Computed values

Crystal, Symmetry, System, Method, Remark, Result, measured
Cu2AlGaO4, P-3m1, -, GW (G0W0 from PBE), -, calculated minimum direct energy gap 2.991 eV, -
GaAlSb2, R3m, -, PBE, -, density ρ 4.684 g cm⁻³; average nearest-neighbor distance ⟨d_NN⟩ 2.695 angstrom; lattice parameter a 4.403 angstrom; lattice parameter c 21.56 angstrom; mean Sb-site bond distance (CN = 4) 2.696 angstrom, -
NdRh3C, Pm-3m, +0.75% biaxial strain in the (001) plane, PBE, doubtful, density of states within about 0.2 eV of the Fermi energy 4.503 states/eV per atom, -
Tl3GeF7, P4/mbm, -, r²SCAN, -, effective mass of electrons 0.51 mₑ, -
Ca2TaSnO6, P4/mmm, -, r²SCAN, -, heat of formation -2.6 eV/atom, -
Mg2Cd2CaZnSe6, Cm, -, r²SCAN, -, density ρ 4.231 g cm⁻³; average nearest-neighbor distance ⟨d_NN⟩ 2.568 angstrom; lattice parameter a 15.94 angstrom; b 4.278 angstrom; lattice parameter c 10.17 angstrom; β angle of the conventional unit cell 105.3 deg, -
elemental phosphorus, -, ultrathin sheet, PET-OMAD-S (machine-learned potential), -, in-plane ⟨Y_2D⟩ 54.10 N/m, -
cadmium metatitanate, R3c, in the CdZrO3 lattice, B3LYP, -, calculated minimum direct energy gap 4.346 eV, "unstrained CdTiO3 (Pnma): band gap = 2.8 eV (powder, diffuse reflectance)"
MoHfC2, P-3m1, -, PBE, -, heat of formation -0.2 eV/atom, -
PbCd3Se2Te2, Pm, -, LDA, doubtful, m_h* (harmonic average over directions) 0.541 mₑ, -
InGa3N3As, Amm2, -, MACE-MPA-0 (machine-learned potential), -, incompressibility 91 GPa, -
CdCuO2, R3m, +0.5% [0001] uniaxial strain, WC, -, V/N 14 Å3/atom, -
NdCo3NiC, P6/mmm, -, PBE, -, V/N 12 Å3/atom, -
Ge4O5, I4/m, -, LDA, doubtful: it relaxed to a cell whose proportions differ from the given one's by over 8%, density of states within about 0.2 eV of the Fermi energy 0.193 states/eV per atom, -
V4TaC5, I4/mmm, -, WC, -, calculated band gap 0.0 eV, -
ScPb2NbO6, Pmm2, +0.8% [010] uniaxial strain, r²SCAN, doubtful, m_h* (harmonic average over directions) 0.570 mₑ, -